Simulation summary

Crystal & Symmetry & System & Method & Cell volume per atom [A^3/atom] & observed \\
\hline
La2TiBiO6 & R3 & - & SevenNet-0 (machine-learned potential) & 16 & - \\
rhombohedral Y$_{6}$ScGaN$_{8}$ & R$\bar{3}$m, #166 & - & DFT (PBEsol) & 13 & - \\
tetragonal Hg$_{5}$Se$_{4}$Te & I$\bar{4}$m2, #119 & - & DFT (PBEsol) & 30 & - \\
wurtzite GaN & P63mc & - & revPBE & 12 & volume = 11.52 Å³/atom (diffraction) \\
tetragonal K$_{2}$SnGeCl$_{6}$ & P4/mmm, #123 & at 6 GPa & DFT (PBEsol) & 26 & - \\
rhombohedral TaNbC$_{2}$ & R$\bar{3}$m, #166 & +3% biaxial strain in the (0001) plane & PW91 & 12 & - \\
CaCl2-type platinum(IV) oxide & - & - & SevenNet-l3i5 (machine-learned potential) & 11 & - \\
orthorhombic HfVSiGe & Pmm2, #25 & +1.2% biaxial strain in the (001) plane & DFT (PBEsol) & 16 & - \\